Benchmark for Li6TeO6 (R-3)

### Lattice constant a
| source | value | notes |
|---|---|---|
| lab | 7.92 Å | diffraction |
| lab | 7.922 Å | diffraction |
| r2SCAN | 8.837 Å | calculated |
| PBE | 5.793 Å | calculated |

### Volume
| source | value | notes |
|---|---|---|
| lab | 9.70 Å³/atom | diffraction |
| PET-OMAD-S (machine-learned potential) | 9.886 Å³/atom | calculated |
| r2SCAN | 9.62 Å³/atom | calculated |
| HSE06 | 9.79 Å³/atom | calculated |
| PBEsol | 8.812 Å³/atom | calculated |
| PET-MAD-S 1.6 (machine-learned potential) | 9.602 Å³/atom | calculated |
| MACE-MPA-0 (machine-learned potential) | 9.23 Å³/atom | calculated |
| r2SCAN+rVV10 | 9.45 Å³/atom | calculated |
| B1WC | 9.463 Å³/atom | calculated |
| PBE | 10.19 Å³/atom | calculated |

### Lattice constant c
| source | value | notes |
|---|---|---|
| lab | 6.964 Å | diffraction |
| lab | 6.956 Å | diffraction |
| r2SCAN | 5.063 Å | calculated |
| PBE | 7.226 Å | calculated |